As measured, KIO3 (P1) has a formation enthalpy of -508.2 kJ/mol (298 K). We ran SevenNet-0 (machine-learned potential) on rhombohedral potassium iodate (started as R3) and found that its enthalpy of formation is -1.03 eV atom⁻¹.
When TaNbN2 (P-6) is calculated with LDA (remark: doubtful: it includes the strain energy of another functional's geometry), the relative energy E_rel (reference: P-62m ordering) is -1.488 meV atom⁻¹.
When tetragonal Sb2S2Te (I4/mmm, tetragonal) is calculated with r2SCAN, the mass density is 5.629 g/cm3, the nearest-neighbor distance averaged over all atoms is 2.856 angstrom, the cell length a is 4.504 angstrom, the c-axis lattice parameter is 12.66 angstrom and the mean bond length between the Sb site and its 5 nearest neighbours is 2.828 angstrom.
When orthorhombic CuRuRhNiAl4 (Pmm2, orthorhombic) (+0.75% shear strain between [100] and [010]) is calculated with r2SCAN, the density of electronic states g(E) within roughly 0.2 eV on either side of the Fermi level is 0.430 states/eV per atom, the strain energy Es is 0.297 meV atom⁻¹ and the shearing stress is 0.982 GPa.
We ran PET-OMAD-S (machine-learned potential) on trigonal SiSn (P3m1, trigonal) and found that its cell volume per atom is 26.9 Å³/atom.
We ran PET-OMAD-S+D3(BJ) (machine-learned potential) on trigonal GaAl2As3 (P3m1, trigonal) (+0.8% uniaxial strain along [1-100]) and found that its cell volume per atom is 22.3 Å³/atom.
We ran PW91 on ZrCo6Ge3Si3 (P-6m2) (remark: doubtful: it includes the strain energy of another functional's geometry) and found that its enthalpy of formation is -0.34 eV atom⁻¹.
When orthorhombic TaRuIrCo (Pmmm, orthorhombic) is calculated with LAK, the density of electronic states g(E) within roughly 0.2 eV on either side of the Fermi level is 0.794 states/eV per atom and the mean Fermi speed is 3.821 10⁵ m/s.
When trigonal Pb6S5Se (P-3m1, trigonal) is calculated with r2SCAN, the computed Eg^dir is 0.687 eV.
As measured, NaAgO (I-4m2) at ambient pressure has a volume of 17.37 Å³/atom (diffraction). When orthorhombic NaAgO (Pnma, orthorhombic) (at 8 GPa) is calculated with PBE, the cell volume per atom is 13.3 Å³/atom.
When rock-salt titanium(III) nitride (-3% biaxial strain in the (001) plane) is calculated with GFN1-xTB (tight binding), the strain energy Es is 20.54 meV atom⁻¹ and the mean biaxial stress (tension positive) is -13.08 GPa.
When an ultrathin sheet of gallium monotelluride (GaTe) (on the lattice of GaSe) is calculated with PBE+D3(BJ), the E_vac − E_CBM is 3.63 eV.